Calculated properties

HSEsol predicts that Zn₃In₂S₆ in P3m1, #156 has a volume per atom of 21 Å³/atom. Measurements on it find a volume of 22.29 Å³/atom (diffraction).

revPBE+D3 predicts that UAs₂ in P4/nmm, #129 has a spin moment per U atom of 1.32 Bohr magnetons. Experimentally, it has an ordered moment of 1.61 μB (for U, neutron diffraction).

OFR2 predicts that alpha-SnSe has an E_f of -0.4 eV per atom. As measured, it has a formation enthalpy of -88.7 kJ/mol (298.15 K).

HSE06+D3 gives CuSe₃Br in Pmna, #53 a stiffness matrix element C33 of 77.9 GPa, a stiffness matrix element C44 of 19.0 GPa and a stiffness matrix element C66 of 14.6 GPa.

GGA-PBEsol gives orthorhombic LaScO3 in Pnma an a of 5.763 Å and a cell parameter along the c axis of 5.638 Å. As measured, it has a = 5.794, b = 8.095, c = 5.678 Å (295 K, on the paper's own axes).

PET-OMat (a learned potential that was trained on PBE), at its own relaxed structure and not DFT's gives Cu2Sb in P4/nmm an E_f of 0.0 eV per atom. In experiments on it, the formation enthalpy is -2.74 kcal/mol, or -0.0396 eV/atom (298 K).

RPBE gives CuAs₂O₄ in P4₂/mbc, #135 (remark: it relaxed far from the starting structure; without LO-TO splitting) a maximum zone-center phonon frequency (no LO-TO splitting) of 730 cm^-1. Measurements on it find a highest zone-centre phonon of 806.4 cm⁻¹ (tetragonal trippkeite (schafarzikite type), 295 K, Raman spectroscopy).

B3LYP gives Tl₄PbTe₃ in I4/mcm, #140 an a of 9.200 Å and a cell parameter along the c axis of 13.969 Å. In experiments on it, a = 8.841, c = 13.056 Å (tetragonal, X-ray diffraction).

r²SCAN+D4 gives Bi7O5F11 in C2 an a of 13.498 Å, a b-axis lattice constant of 5.501 Å, a cell parameter along the c axis of 9.152 Å and a β angle of 95.69 degrees. In the lab, Bi7O5F11 (C2) shows a = 13.524, b = 5.529, c = 9.189 Å (293 K, powder X-ray diffraction, on the paper's own axes).

HSE06+D3 gives rock-salt SrO in Fm-3m a static εr of 16. In experiments on it, the static permittivity is 13.

r²SCAN+D3 gives AgAsSe₂ in R-3m, #166 a volume per atom of 21 Å³/atom. Measurements on AgAsSe2 (R-3m) find a volume of 22.54 Å³/atom (diffraction).

GGA-PBEsol predicts that Lu2O3 in Ia-3 has a computed E_gap of 3.5 eV. In experiments on Lu2O3 (Ia-3), the band gap is 5.8 eV (cubic).